Simulation summary

formula & symmetry & system & theory & average volume per atom [Å³ per atom] & measured \\
\hline
BaClHO & P6$_3$mc, No. 186 & - & r2SCAN+rVV10 & 21.6 & - \\
H$_3$ILiN & Cmc2$_1$, No. 36 & - & vdW-DF-cx & 16.3 & - \\
sodium scandium iridium hydride NaScIrH$_6$ & F$\bar{4}$3m, No. 216 & - & GGA-PBEsol & 8.6 & - \\
intermetallic Mg$_2$TlGa & Fm$\bar{3}$m, No. 225 & - & r²SCAN & 21.3 & - \\
O$_8$Se$_2$SrTl$_2$ & R$\bar{3}$m, No. 166 & - & r²SCAN & 16.4 & - \\
lithium molybdenum fluoride Li$_3$MoF$_6$ & P2$_1$/c, No. 14 & - & r2SCAN+U & 10.5 & - \\
sodium tantalum oxide Na$_2$Ta$_2$O$_5$ & P4$_2$/mmc, No. 131 & - & r²SCAN & 13.5 & - \\
AsGaO$_5$Zn & C2/c, No. 15 & - & r²SCAN & 11.9 & - \\
scandium aluminum carbide ScAlC & Cmcm, No. 63 & - & r2SCAN+rVV10 & 14.1 & - \\
NOP & P3$_2$, No. 145 & - & r²SCAN & 11.2 & - \\
intermetallic K$_2$Na$_2$Au & P4/nmm, No. 129 & spin polarization neglected & r²SCAN & 48.7 & - \\
sodium barium aluminum hydride NaBaAlH$_6$ & F$\bar{4}$3m, No. 216 & - & r²SCAN & 12.6 & - \\
lithium gallium bromide LiGaBr$_4$ & I$\bar{4}$, No. 82 & - & r2SCAN+rVV10 & 29.7 & - \\
rubidium palladium oxide Rb$_2$PdO$_2$ & Immm, No. 71 & - & r²SCAN & 17.9 & - \\
thallium indium gallium selenide TlIn$_2$GaSe$_4$ & I222, No. 23 & - & r2SCAN+rVV10 & 26.6 & - \\
Ti4NiH5 & Imm2 & - & r²SCAN & 8.9 & - \\
copper tantalum oxide Cu$_3$Ta$_7$O$_{19}$ & P6$_3$/m, No. 176 & - & r²SCAN & 11.7 & - \\
intermetallic Ti$_2$Ta$_2$Cu$_3$ & P6/mmm, No. 191 & - & GGA-PBE & 14.9 & - \\
Ni3Al2Si4 & P-3m1 & - & r²SCAN & 13.4 & - \\
thallium lead bismuth oxide Tl$_2$PbBi$_2$O$_6$ & P$\bar{3}$, No. 147 & - & r2SCAN+rVV10 & 19.9 & - \\
KAgSe & P4/nmm & - & r²SCAN & 26.1 & volume = 25.84 Å³/atom (diffraction) \\
Y5GaAl2Si7 & I41 & - & r²SCAN & 19.7 & - \\
AgAsMoO$_6$ & Pnma, No. 62 & - & r²SCAN & 13.9 & - \\
B$_3$Be$_3$C$_3$N & P6$_3$/mmc, No. 194 & - & r²SCAN & 7.9 & - \\